Computed values

At the MS-B86bl level, Pd2Co5Mn [I4/mmm] shows a magnetic moment of 1.7 Bohr magnetons per atom. At the optPBE-vdW level, tetragonal MnN ((001) in-plane biaxial strain of +2.4%) shows a magnetic moment of 0.0 Bohr magnetons per atom. According to PBEsol, PdIrO4 [Cmmm] has a magnetic moment of 0.1 Bohr magnetons per atom. At the r²SCAN-L level, CoFeVGe [F-43m] shows a magnetic moment of 0.5 Bohr magnetons per atom. When CoFeVGe (alloy, Im-3m) is measured, the saturation moment per atom is 0.4481 μB (100 K, magnetization isotherm to 3 T). At the r²SCAN level, Pt8Mn [I4/mmm] (+4.5% [100]/[001] shear strain) shows a magnetic moment of 0.6 Bohr magnetons per atom. At the PBEsol level, MgZrFe4 [F-43m] shows a magnetic moment of 0.9 Bohr magnetons per atom. At the PBEsol level, FeN4 [P-1] (-3% biaxial strain in the (001) plane, other dimensions held) shows a magnetic moment of 0.0 Bohr magnetons per atom. According to r²SCAN, inverse Heusler SnRuMn2 (fixed Mn2FeSn cell) has a magnetic moment of 2.0 Bohr magnetons per atom. At the HSE03 level, NiFe2Pt [R-3m] shows a magnetic moment of 2.0 Bohr magnetons per atom. At the PBEsol level, PtMn2Fe [P4/mmm] (remark: doubtful) shows a magnetic moment of 0.3 Bohr magnetons per atom. At the r²SCAN level, GdGaO3 [R-3c] shows a magnetic moment of 1.4 Bohr magnetons per atom. At the PBEsol+SOC level, RuTaO4 [Cmmm] shows a magnetic moment of 0.1 Bohr magnetons per atom. At the r²SCAN+rVV10 level, MnCoPtNi [Pmmm] (+1.5% biaxial strain in the (001) plane, other dimensions held) shows a magnetic moment of 1.7 Bohr magnetons per atom. According to r²SCAN, BeMn3Se4 [R3m] (remark: not the ground state) has a magnetic moment of 1.9 Bohr magnetons per atom. According to r²SCAN, Ru2BaKO6 [Pmmm] (fixed KBaTi2O6 cell) has a magnetic moment of 0.5 Bohr magnetons per atom. According to r²SCAN, CeRb2CsCl6 [R3] has a magnetic moment of 0.1 Bohr magnetons per atom. According to PBEsol, Cu2V2TiTa3 [Pmm2] has a magnetic moment of 0.1 Bohr magnetons per atom. At the r²SCAN+rVV10 level, MnFr2I2Cl4 [I4/mmm] ((001) in-plane biaxial strain of +0.5%) shows a magnetic moment of 0.3 Bohr magnetons per atom. At the PBEsol+U level, ZnMnHg2S2Se2 [P1] ((001) in-plane biaxial strain of +3%) shows a magnetic moment of 0.0 Bohr magnetons per atom. At the AM05 level, Rh4Fe [I4/m] (remark: not the ground state) shows a magnetic moment of 0.7 Bohr magnetons per atom. At the HSE12s level, InZn5V2 [C222] shows a magnetic moment of 0.8 Bohr magnetons per atom. At the LAK level, L12 PtMn3 (uniaxial strain ∥ [110]: +1.2%) shows a magnetic moment of 3.0 Bohr magnetons per atom. At the LDA (VWN) level, GaCo2Y3 [P4/mmm] (remark: doubtful) shows a magnetic moment of 0.1 Bohr magnetons per atom. At the r²SCAN level, SnCeMg [I4/mmm] ((100) in-plane biaxial strain of +2%) shows a magnetic moment of 0.4 Bohr magnetons per atom.